{"formula": "CsCl-type RhGa", "xc": "r²SCAN+D4", "formation energy per atom [eV/atom]": -0.75, "expt.": "formation enthalpy = -146 kJ/mol, or -0.759 eV per atom (give or take 0.024, by direct synthesis calorimetry)"}
{"formula": "FeSi2", "sg": "Cmce", "xc": "vdW-DF3-opt2", "formation energy per atom [eV/atom]": -0.45, "expt.": "formation enthalpy = -19.4 kcal/mol (β-lebeauite, 298 K)"}
{"formula": "kyawthuite (BiSbO4)", "xc": "vdW-DF-cx", "formation energy per atom [eV/atom]": -1.45}
{"formula": "Na3VB6O13", "sg": "P212121", "xc": "r2SCAN", "formation energy per atom [eV/atom]": -2.55}
{"formula": "pyrite-type RhSe2", "xc": "rev-vdW-DF2", "formation energy per atom [eV/atom]": -0.42}
{"formula": "L21 Pd2ZrIn", "xc": "PET-MAD (a learned potential that was trained on r²SCAN), at its own relaxed structure and not DFT's", "formation energy per atom [eV/atom]": -0.76}
{"formula": "MoOCl2", "sg": "C2/m", "xc": "HSE06+D3", "formation energy per atom [eV/atom]": -1.34, "expt.": "formation enthalpy = -126 kcal/mol (298 K)"}
{"formula": "Fe2CoGa", "sg": "F-43m", "xc": "RPBE", "formation energy per atom [eV/atom]": -0.13}
{"formula": "orthorhombic Ag2SO4", "sg": "Fddd", "xc": "revPBE", "formation energy per atom [eV/atom]": -0.74, "expt.": "formation enthalpy = -716 kJ/mol (298.15 K, evaluated thermochemical table)"}
{"formula": "Heusler Co2TiSn", "xc": "RPBE", "formation energy per atom [eV/atom]": -0.34, "expt.": "formation enthalpy = -154 kJ/mol (powder, 298 K, high-temperature direct synthesis calorimetry)"}
{"formula": "C15 HfZn2", "xc": "r2SCAN", "formation energy per atom [eV/atom]": -0.29}
{"formula": "chalcopyrite AgAlSe2", "xc": "revTPSS", "formation energy per atom [eV/atom]": -0.55}
{"formula": "In4Se3", "sg": "Pnnm", "xc": "r2SCAN", "formation energy per atom [eV/atom]": -0.57}
{"formula": "C11b MoSi2", "xc": "PBE", "formation energy per atom [eV/atom]": -0.49, "expt.": "formation enthalpy = -132 kJ/mol, or -0.456 eV/atom"}
{"formula": "Cs2HfF6", "sg": "P-3m1", "xc": "revPBE", "formation energy per atom [eV/atom]": -3.35}
{"formula": "Zr2SnC MAX phase", "xc": "BEEF-vdW", "formation energy per atom [eV/atom]": -0.78}
{"formula": "Zr5Ge3", "sg": "P63/mcm", "xc": "r²SCAN+D4", "formation energy per atom [eV/atom]": -0.88}
{"formula": "Bi2O2Se", "sg": "I4/mmm", "xc": "HSE06", "formation energy per atom [eV/atom]": -0.90, "expt.": "formation enthalpy = -438 kJ/mol (give or take 0.035, at 298 K, from decomposition pressures)"}
{"formula": "CoP3", "sg": "Im-3", "xc": "PBE", "formation energy per atom [eV/atom]": -0.53, "expt.": "formation enthalpy = -65 kcal/mol, or -0.705 eV/atom (298 K)"}
{"formula": "1T-SnS2", "xc": "rVV10", "formation energy per atom [eV/atom]": -0.40, "expt.": "formation enthalpy = -0.578 eV/atom (298 K)"}
{"formula": "PdPb2", "sg": "I4/mcm", "xc": "r²SCANh", "formation energy per atom [eV/atom]": -0.26}
{"formula": "perovskite NdGaO3", "xc": "PBE", "formation energy per atom [eV/atom]": -2.60}
{"formula": "Pd2In3", "sg": "P-3m1", "case": "on the r2SCAN structure", "xc": "RPA", "remark": "from fcc In", "formation energy per atom [eV/atom]": -0.55, "expt.": "formation enthalpy = -285 kJ/mol (300 K, high-temperature direct drop calorimetry)"}
{"formula": "CsYZnSe3", "sg": "Cmcm", "xc": "revTPSS", "formation energy per atom [eV/atom]": -1.49}
{"formula": "Bi2Ga4O9", "sg": "Pbam", "xc": "revPBE", "formation energy per atom [eV/atom]": -1.49}
{"formula": "reedmergnerite (NaSi3BO8)", "xc": "r²SCAN+D4", "formation energy per atom [eV/atom]": -2.89}
{"formula": "BaSnS2", "sg": "P21/c", "xc": "revPBE", "formation energy per atom [eV/atom]": -1.28}
{"formula": "RhSn2", "sg": "I4/mcm", "xc": "RPBE", "formation energy per atom [eV/atom]": -0.34}
{"formula": "matlockite-type PbBrF", "xc": "rVV10", "formation energy per atom [eV/atom]": -1.77}
{"formula": "Heusler Mn2VAl", "sg": "Fm-3m", "xc": "PBE+D3", "formation energy per atom [eV/atom]": -0.34}
{"formula": "γ-Ni2SiO4", "xc": "r²SCANh", "formation energy per atom [eV/atom]": -2.17, "expt.": "formation enthalpy = -1390 kJ/mol (powder, 298.15 K)"}
{"formula": "AgGaTe2", "sg": "I-42d", "xc": "rev-vdW-DF2", "formation energy per atom [eV/atom]": -0.22, "expt.": "formation enthalpy = -140.2 kJ/mol"}